Simulation summary

- ordered In$_{0.75}$Ga$_{0.25}$N [Pc, no. 7]: MS2 cell volume per atom 14 A^3/atom
- TiNi$_{4}$As$_{2}$ [P4$_{2}$/mnm, no. 136], +3% uniaxial strain along [110]: revPBE calculated band-gap energy 0.0 eV
- PbGeO$_{2}$ [P4/nmm, no. 129]: LDA average electron effective mass 0.37 m_0
- HfTiSe$_{3}$Te, two-dimensional (2D) nanosheet: WC (remark: doubtful) workfunction 5.1 eV
- WMoS2Se2 [P-6m2], +1% biaxial strain in the (0001) plane, other dimensions held: PBE+D3(BJ) (remark: doubtful) static relative permittivity 13
- Bi$_{2}$AsSb$_{3}$Se$_{4}$Te$_{5}$, two-dimensional (2D) nanosheet, -2.4% uniaxial strain along a shortest lattice vector: LDA strain energy per atom 3.743 meV/atom, 2D uniaxial stress σ (positive in tension) -1.749 N/m
- Cr$_{3}$P [I$\bar{4}$2m, no. 121]: GGA-PBEsol DOS near E$_{F}$ (about ±0.4 eV) 0.998 states/eV per atom
- Li$_{3}$ZnSn [R3m, no. 160], +1.2% uniaxial strain along [0001]: GGA-PBE a-axis length 4.556 Å, c-axis lattice parameter 14.37 Å, density ρ 3.951 g cm⁻³, mean nearest-neighbor separation 2.766 Å, minimum distance from Zn to its nearest neighbors 2.738 Å, maximum distance from Zn to its first-shell neighbors 3.313 Å
- SnSiGe [Cm, no. 8]: GGA-PBE (remark: without LO-TO splitting) highest phonon wavenumber at q = 0 (without LO–TO splitting) 377 cm-1
- Hg4SSeTe2 [Pmm2]: PET-OMat-S (machine-learned potential) cell volume per atom 26 A^3/atom
- MgZnSn4O10 [Amm2]: r²SCAN calculated minimum direct band gap 2.204 eV
- ScCN [C2/m, no. 12]: r²SCAN formation energy from the elements -0.7 eV/atom
- CaZrAs$_{2}$ [R$\bar{3}$m, no. 166]: BLYP cell volume per atom 24 A^3/atom
- YBO$_{3}$ [Pnma, no. 62], at 3 GPa: PBE+U cell volume per atom 11 A^3/atom; vs lab value: YBO3 (Cmcm) at ambient pressure: volume = 10.89 Å³/atom (diffraction)
- GdScO3 [P3m1]: GGA-PBE calculated band-gap energy 3.2 eV
- Ti$_{2}$CN [P3m1, no. 156], -1.2% uniaxial strain along [0001]: GGA-PBE avg. transverse strain ε$_{T}$ 0.265 %
- Al$_{4}$N$_{3}$Cl$_{3}$, two-dimensional (2D) nanosheet, on the lattice of Ga4N3Cl3: LDA directionally averaged hole effective mass (harmonic mean) 2.093 m_0
- PtNiGe [Pm, no. 6]: GGA-PBE cell volume per atom 14 A^3/atom
- MgPtMnO$_{4}$ [Imma, no. 74], spins alternating (110) planes: GGA-PBEsol DOS near E$_{F}$ (about ±0.4 eV) 0.211 states/eV per atom, max. atomic spin moment m$_{s}$ 2.714 μ_B, E − E$_{FM}$ (FM-initialized reference) -444.4 meV per Mn atom
- Cu$_{2}$InGaSe$_{4}$ [I$\bar{4}$2m, no. 121], +1.5% uniaxial strain along [001]: GGA-PBE a-axis length 5.755 Å, c-axis lattice parameter 11.67 Å, density ρ 5.391 g cm⁻³, mean nearest-neighbor separation 2.475 Å, minimum distance from In to its nearest neighbors 2.653 Å, maximum distance from In to its first-shell neighbors 2.653 Å
- MgZnGeSe$_{4}$ [C2/m, no. 12], on the lattice of MgZnSnSe4: GGA-PBE mean nearest-neighbor separation 2.496 Å, mean Ge-site bond distance (CN = 6) 2.708 Å
- TiTa2CN2 [P-6m2]: GGA-PBEsol density ρ 11.81 g cm⁻³, mean nearest-neighbor separation 2.193 Å, a-axis length 2.950 Å, c-axis lattice parameter 8.396 Å, mean Ta-site bond distance (CN = 6) 2.222 Å
- BaPbHf2O6 [P4/mmm]: LDA (remark: doubtful) average electron effective mass 0.82 m_0
- CdZn$_{3}$S$_{3}$Se [P3m1, no. 156]: optB88-vdW formation energy from the elements -0.9 eV/atom